{"formula": "β-Fe2PO5", "lab value": "volume 11.08 Å³/atom (293 K, diffraction)", "xc": "MACE-MPA-0 (machine-learned potential)", "volume [Å^3/atom]": 11.7}
{"formula": "hexagonal ReVS2Te2", "sg": "P-6m2", "case": "under 1 GPa", "xc": "DFT-LDA", "remark": "doubtful: the smearing may have much effect on the result", "net spin moment [μB per atom]": 0.00}
{"formula": "orthorhombic PAsO4", "sg": "Pnma", "case": "-3% isotropic strain within the (100) plane", "xc": "r2SCAN+D3(BJ)", "electron effective mass m* [m0]": 1.19}
{"formula": "body-centered cubic ruthenium", "xc": "DFT (PBEsol)", "remark": "doubtful: the cell is unstable against strain in DFT", "elastic modulus C11 [GPa]": 63.18, "elastic modulus C12 [GPa]": 439.7, "elastic modulus C44 [GPa]": 197.7}
{"formula": "cubic selenium (Se)", "sg": "Pm-3m", "xc": "DFT-LDA", "DOS within ~0.2 eV of EF [states/eV per atom]": 0.466, "Fermi-surface average of vF [10⁵ m/s]": 16.66}
{"formula": "rhombohedral NiCo2Ru2Si10", "sg": "R3m", "case": "+1% isotropic strain within the (0001) plane", "xc": "r2SCAN meta-GGA", "unit-cell edge length a [Å]": 3.811, "c-axis length [Å]": 48.88, "crystal density [g/cc]": 5.343, "mean nearest-neighbor separation [Å]": 2.335, "shortest center-to-vertex distance in the Si coordination polyhedron [Å]": 2.248, "maximum distance from Si to its first-shell neighbors [Å]": 2.728}
{"formula": "rhombohedral ordered Mg0.8Hg0.2O", "sg": "R-3m", "xc": "DFT (PBE)", "remark": "doubtful", "harmonic average of the effective mass of holes over crystal directions [m0]": 1.508}
{"formula": "fluorite-type strontium chloride", "sg": "Fm-3m", "case": "+2% isotropic strain within the (001) plane", "lab value": "unstrained SrCl2 (Fm-3m): band gap 7.5 eV", "xc": "DFT (PBE)", "calculated band-gap energy [eV]": 4.99}
{"formula": "rhombohedral ordered Mg0.75Zn0.25Se0.25Te0.75", "sg": "R3m", "xc": "AM05", "volume [Å^3/atom]": 30.6}
{"formula": "cubic ordered Al0.25In0.75P", "sg": "P-43m", "lab value": "Al0.25In0.75P (alloy, P63mc): band gap 2.05 eV (nanostructure, 300 K, cathodoluminescence)", "xc": "r2SCAN meta-GGA", "calculated smallest direct gap [eV]": 1.687}
{"formula": "6H-SiC", "sg": "P63mc", "case": "+2% biaxial strain in the (10-10) plane, other dimensions held", "xc": "PET-OMat-S (machine-learned potential)", "strain energy Es [meV/atom]": 13.73, "mean in-plane stress σ∥ (positive = tensile) [GPa]": 10.03}
{"formula": "GaTiO3", "sg": "Pm-3m", "xc": "DFT (PBEsol)", "DOS within ~0.2 eV of EF [states/eV per atom]": 0.300}
{"formula": "trigonal zinc silicon nitride (ZnSiN2)", "sg": "P3m1", "xc": "DFT (PBEsol)", "remark": "doubtful", "⟨ε∞⟩": 5.983}
{"formula": "rhombohedral Hf3Al4C6", "sg": "R-3m", "case": "-0.75% isotropic strain within the (0001) plane", "xc": "DFT (PBEsol)", "out-of-plane strain normal to (0001) [%]": 0.329}
{"formula": "GeC3O8", "sg": "C2", "case": "+1% uniaxial strain along [100]", "xc": "r2SCAN meta-GGA", "electron effective mass m* [m0]": 0.87}
{"formula": "tetragonal VSrEuO4", "sg": "I4mm", "xc": "LAK", "calculated band-gap energy [eV]": 0.00}
{"formula": "monoclinic CrWCo2O8", "sg": "P2", "xc": "DFT (PBE)", "crystal density [g/cc]": 6.926, "mean nearest-neighbor separation [Å]": 1.882, "unit-cell edge length a [Å]": 4.369, "unit cell dimension b [Å]": 5.418, "c-axis length [Å]": 4.880, "β (conventional cell) [°]": 90.98}
{"formula": "T2-Al2MgC2", "case": "+1.2% isotropic strain within the (0001) plane", "xc": "DFT (PBEsol)", "calculated smallest direct gap [eV]": 2.832}
{"formula": "tetragonal copper gallium oxide (CuGaO2)", "sg": "P4mm", "xc": "LDA+U", "DOS within ~0.2 eV of EF [states/eV per atom]": 0.283, "Fermi-surface average of vF [10⁵ m/s]": 5.907}
{"formula": "NbSe2", "case": "sheet", "xc": "WC", "work function [eV]": 5.65}
{"formula": "orthorhombic ordered Zr0.5Ti0.5Si2", "sg": "Amm2", "case": "+0.5% strain applied along the [010] axis", "xc": "DFT (PBEsol)", "N(EF) [states/eV per atom]": 0.200, "strain energy Es [meV/atom]": 0.252, "uniaxial normal stress (compression negative) [GPa]": 1.064}
{"formula": "Bi5SbSeTe8", "case": "sheet, -1% biaxial strain in its plane", "xc": "HSE06@PBE", "calculated smallest direct gap [eV]": 1.533}
{"formula": "tetragonal ordered SrHf0.5Ti0.5O3", "sg": "P4/mmm", "xc": "DFT (PBEsol)", "volume [Å^3/atom]": 12.8}
{"formula": "trigonal ordered Sn0.25Si0.75", "sg": "P3m1", "xc": "PW91", "volume [Å^3/atom]": 24.4}
{"formula": "Zn2SeTe", "sg": "R3m", "lab value": "ZnSe0.5Te0.5 (alloy, F-43m): band gap 2.12 eV", "xc": "GLLB-SC", "calculated smallest direct gap [eV]": 1.120}
{"formula": "TiNiO2Br2", "case": "2D sheet", "xc": "DFT (PBEsol)", "net spin moment [μB per atom]": 0.33}
{"formula": "fcc palladium", "lab value": "volume 14.71 Å³/atom (diffraction)", "xc": "DFT-LDA", "volume [Å^3/atom]": 14.2}
{"formula": "tetragonal ordered GeZnSe0.5Te1.5", "sg": "P4/mmm", "xc": "DFT-LDA", "calculated band-gap energy [eV]": 0.00}
{"formula": "rhombohedral Zn2BVO6", "sg": "R3", "xc": "rev-vdW-DF2", "calculated band-gap energy [eV]": 2.28}
{"formula": "monoclinic manganese thiochromite (MnCr2S4)", "sg": "C2/m", "lab value": "MnCr2S4 (Fd-3m): saturation moment per atom 0.1857 μB (powder, 4.2 K, magnetisation)", "xc": "WC", "net spin moment [μB per atom]": 0.15}
{"formula": "La4MnFe3Si4", "sg": "P-4m2", "xc": "DFT (PBE)", "remark": "doubtful", "E_form [eV/atom]": -0.51}
{"formula": "CuInSn2O6", "sg": "Pmm2", "xc": "DFT (PBEsol)", "DOS within ~0.2 eV of EF [states/eV per atom]": 0.233, "degree of spin polarisation around EF [%]": -71.72, "maximum local spin moment [μB]": 0.163}